DFT results

Task: estimate the PW91 result for rhombohedral GeSe in #160 (remark: without LO-TO splitting).
Answer: highest zone-center phonon 154 cm-1
Experimentally, GeSe (gamma, hexagonal layered, P63mc) has a highest zone-centre phonon of 269 cm⁻¹ (Raman spectroscopy).

Q: What does DFT (LDA) give for hcp Rh (remark: without LO-TO splitting)?
A: The highest zone-center phonon is 258 cm-1.

Q: What does DFT (LDA) give for In3GaTe4 in #97 (remark: without LO-TO splitting)?
A: The highest zone-center phonon is 188 cm-1.

Q: What does r2SCAN+D3(BJ) give for CdCl2 in #166 ([1-100]–[0001] shear strain: +4.5%) (remark: without LO-TO splitting)?
A: The highest zone-center phonon is 236 cm-1.

Q: What does GFN1-xTB (tight binding) give for a free-standing 2D crystal of MoSSe (biaxially strained in plane by +2.4%) (remark: without LO-TO splitting)?
A: The highest zone-center phonon is 368 cm-1.

Task: estimate the EAM (force field) result for Ni3Ag in #65 (remark: without LO-TO splitting).
Answer: highest zone-center phonon 276 cm-1

Q: What does DFT (r2SCAN) give for a free-standing 2D crystal of CoCl2 (biaxially strained in plane by +2.4%) (remark: without LO-TO splitting)?
A: The highest zone-center phonon is 252 cm-1.

Q: What does SevenNet-0 (machine-learned potential) give for NiAl2 in #164 (ε_biax = +1.5% in the (0001) plane, all other strains zero) (remark: without LO-TO splitting)?
A: The highest zone-center phonon is 369 cm-1.